K2Au2GeSe4 (space group Fddd), (010) surface, 10.5 Å film by LDA → calculated minimum direct band gap 1.474 eV
CdBiO<sub>2</sub>Br (space group #11), neutral native cadmium interstitial (Cd<sub>i</sub>), cell size N<sub>atoms</sub> = 30 by AM05 → calculated widest gap in the density of states around E<sub>F</sub> 1.121 eV, calculated E<sub>LUMO</sub> − E<sub>HOMO</sub> 1.081 eV; vs observed: CdBiO2Br (alloy, I4/mmm): band gap = 2.76 eV (nanostructure, diffuse reflectance)
B<sub>4</sub>PN<sub>3</sub> (space group #215) by LDA (remark: doubtful: it includes the strain energy of another functional's geometry) → mixing energy relative to BN and BP in the F-43m structure 493.4 meV atom⁻¹
Ta6CN2 (space group P312), neutral O interstitial, 27-atom cell, from the pure elements by r²SCAN → ΔE<sub>f</sub> -1.6 eV
B33 NiTi (space group Cmcm) by PET-OMat-S (machine-learned potential) → volume per atom 14 Å³/atom; vs observed: NiTi (P21/m): volume = 13.69 Å³/atom (diffraction)
MgAs<sub>2</sub>O<sub>6</sub> (space group #136) by GGA-PBEsol → lattice constant a 4.455 Å, lattice parameter c 8.661 Å, D<sub>calc</sub> 5.220 g/cm^3, average nearest-neighbor distance ⟨d<sub>NN</sub>⟩ 1.867 Å, closest atom–atom distance 1.849 Å
TeO2 (space group P212121), (010) surface, 7.4 Å film by GGA-PBEsol → surface formation energy 0.4 J/m2
ordered SnS<sub>1.5</sub>Se<sub>0.5</sub> (space group #31), 2D sheet, 2-layer by PBE+D3(BJ) (remark: doubtful) → valence band maximum below the vacuum level 6.1 eV
alpha-germanium telluride, (11-20) facet, 12.5 Å thick by GGA-PBEsol → surface formation energy 0.3 J/m2
Ge<sub>2</sub>Sc<sub>2</sub>Se<sub>5</sub> (space group #164), 2D sheet, 2-layer by HSE → CBM depth below vacuum 4.7 eV
tantalum arsenide (space group #109), (1 0 0) facet, 5.1 Å thick by HSEsol (remark: doubtful: the step to a band edge, which was taken from another method's bands, may not hold here) → calculated energy band gap 0.0 eV
Ti<sub>3</sub>NbSi<sub>8</sub> (space group #38), substitutional arsenic on the silicon site (AsSi) (next to 2 Nb, 4 Si and 2 Ti), with 12.5% arsenic by GGA-PBEsol → density of states within about 0.4 eV of the Fermi energy 0.434 states/eV per atom
Zr<sub>6</sub>AlSn (space group #200), neutral zirconium on the tin site (ZrSn), cell size N<sub>atoms</sub> = 32 by LDA → density of states within about 0.4 eV of the Fermi energy 1.168 states/eV per atom
α-cristobalite silica (space group #92), (0 0 1) facet, 7.1 Å thick by LDA (remark: doubtful: it includes the strain energy of another functional's geometry) → surface formation energy 2.2 J/m2; vs observed: SiO2 (amorphous): mean surface energy = 0.259 J/m² (296 K, surface in air, HF solution calorimetry)
La<sub>3</sub>Y<sub>3</sub>TaNbO<sub>14</sub> (space group #1) by LDA (remark: doubtful: it includes the strain energy of another functional's geometry) → formation energy from the elements -3.7 eV atom⁻¹
MgAg<sub>6</sub>Cl<sub>8</sub> (space group #225), neutral vacancy on the chlorine sublattice (VCl) (6-fold site), cell size N<sub>atoms</sub> = 30 by LDA → calculated widest gap in the density of states around E<sub>F</sub> 1.183 eV, calculated E<sub>LUMO</sub> − E<sub>HOMO</sub> 0.000 eV
In<sub>4</sub>Al<sub>2</sub>P<sub>3</sub>As<sub>3</sub> (space group #8) by LDA → formation energy from the elements -0.3 eV atom⁻¹
Ag (space group C2/m), neutral Ag vacancy (site 2 of 2), 27-atom cell, from the pure elements by r²SCAN (remark: doubtful) → ΔE<sub>f</sub> 0.8 eV
IrSbS (space group #31) by LAK → calculated energy band gap 1.0 eV
WMoS<sub>2</sub>Te<sub>2</sub>, substitutional vanadium on the molybdenum site in a sheet, +2.4% in-plane biaxial strain, 16.7% V doping by LDA → workfunction 5.3 eV
Ga<sub>6</sub>P<sub>2</sub>AsSb<sub>3</sub> (space group #156), neutral gallium on the phosphorus site (GaP) (site 1 of 2), 36-atom supercell, referenced to the pure elements by PET-OMat-S (machine-learned potential) → ΔE<sub>f</sub> 1.6 eV
IrPd (space group #123) by GGA-PBE → formation energy from the elements 0.2 eV atom⁻¹
ordered Ge<sub>0.1875</sub>Si<sub>0.8125</sub> (space group #1), substitutional phosphorus on the silicon site (PSi) (site 4 of 13), substitution level 1/26 by GGA-PBEsol → substitution energy E<sub>sub</sub> 0.1 eV
Sc3Al2InN6 (space group Cm) by GGA-PBEsol → volume per atom 11 Å³/atom